DFT results

rock-salt InSe (space group Fm-3m); PBE; formation enthalpy: -0.4 eV per atom [experimental value: InSe (R3m): formation enthalpy = -118 kJ/mol (at 298 K)]